Calculated properties

Sn4C3Ge [P3m1], uniaxial ε_[0001] = +1.5%, ε⊥ = 0; r2SCAN+rVV10; DOS within ~0.2 eV of EF 0.251 states/eV per atom
CuS (copper(II) sulphide) [P42/mmc]; PBEsol; DOS within ~0.2 eV of EF 0.375 states/eV per atom; avg. Fermi velocity vF 6.494 10⁵ m/s
Cd2SSe [P4/mmm], biaxially strained by -1% in the (001) plane; PBE (remark: doubtful); DOS within ~0.2 eV of EF 0.093 states/eV per atom
Cu2AsF [P-4m2]; PBE; DOS within ~0.2 eV of EF 0.282 states/eV per atom; avg. Fermi velocity vF 5.924 10⁵ m/s
GaAlBi2 [P3m1]; SCAN; DOS within ~0.2 eV of EF 0.033 states/eV per atom
WMoN2I2 [P-6m2], at 5 gigapascals; PBE+D3(BJ); DOS within ~0.2 eV of EF 0.385 states/eV per atom
hexagonal rhenium diboride, at 8 gigapascals; r2SCAN; DOS within ~0.2 eV of EF 0.194 states/eV per atom; Tm 2742 K [experiment: ReB2 (P63/mmc) at ambient pressure: melting point = 2673 K (thermal analysis)]
TiSTe, 2D form, in-plane εxx = εyy = -2%; PBE; DOS within ~0.2 eV of EF 0.465 states/eV per atom; strain energy Es 6.521 meV atom⁻¹; avg. in-plane σ2D (tension > 0) -1.457 N/m